TaTi₃Ge₂ (space group I4mm); r2SCAN; density of states within about 0.2 eV of the Fermi level: 0.696 states/eV per atom
Al₂NP (space group P3m1); PBEsol; elastic constant C44: 48.97 GPa; Poisson's ratio (Hill average): 0.295; Vickers hardness (empirical estimate): 8.367 GPa; longitudinal speed of sound in a polycrystal: 8.328 km/s; transverse speed of sound in a polycrystal: 4.490 km/s; elastic Debye temperature: 605.8 K
MgPtAs (space group F4̄3m); SCAN; density of states within about 0.2 eV of the Fermi level: 0.397 states/eV per atom; mean Fermi velocity: 7.593 10⁵ m/s
NbCdI₄ (space group C2/m); r2SCAN+D3(BJ); lattice constant a: 14.97 Å; lattice constant b: 3.892 Å; lattice constant c: 7.761 Å; β of the conventional cell: 116.5 °
GaSb, -3% (110) biaxial strain; r2SCAN; lowest optical phonon at the zone centre (negative if imaginary): 228.8 cm⁻¹; mean lattice thermal conductivity at 300 K: 37.53 W/(m K); mean lattice thermal conductivity at 300 K with a single isotope of each element: 38.67 W/(m K); vs experiment: unstrained GaSb (zincblende, F-43m): thermal conductivity = 33 W/(m K) (298 K)
CdGeP₂ chalcopyrite, -1% (110) biaxial strain; r2SCAN; volume: 22.2 Å³/atom; vs experiment: unstrained CdGeP2 (I-42d): volume = 22.15 Å³/atom (diffraction)
YRh₃Al₂ (space group P6/mmm), cell parameters taken from YCu₃Al₂; r2SCAN; mean distance to the nearest neighbour: 2.580 Å; mean distance from the Rh site to its 8 nearest neighbours: 2.557 Å
MgCdO₂ (space group R3̄m); SCAN; energy of formation: -2.10 eV/atom